Measurements on LuPtBi (F-43m) find a = 6.586 Å (295 K, powder X-ray diffraction refinement). Calculations on half-Heusler LuPtBi (F-43m) with vdW-DF-cx yield an a-axis length of 6.592 Å.

Measurements on Mg2Si (Fm-3m) find a formation enthalpy of -63.59 kJ/mol (cubic). Calculations on antifluorite Mg2Si with PET-OMat (a learned potential that was trained on PBE), at its own relaxed structure and not DFT's yield an enthalpy of formation of -0.15 eV/atom.

With vdW-DF3-opt2, we obtain for Ba2B6O13H4 (No. 4) an enthalpy of formation of -2.41 eV/atom.

In experiments on Sn2Rh (I4/mcm), the volume is 19.37 Å³/atom (diffraction). Calculations on Sn2Rh (No. 140) with LDA yield an atomic volume of 18.9 Å³/atom.

Experiment gives Mn2Al3Si3O14H3 (P21/m) a volume of 9.33 Å³/atom (diffraction). With vdW-DF3-opt2, we obtain for Mn2Al3Si3O14H3 (No. 11) an atomic volume of 9.2 Å³/atom.

With RPBE, we obtain for Td-WTe2 (remark: it relaxed far from the starting structure) a magnetic moment per atom of 0.00 Bohr magnetons per atom.

Calculations on MnSiO3 clinopyroxene with PBE+D3 (remark: D3 may have made this false) yield a Mn spin moment of 4.06 μB.

Calculations on InZrPd2 (No. 225) with HSE06 yield an atomic volume of 17.8 Å³/atom.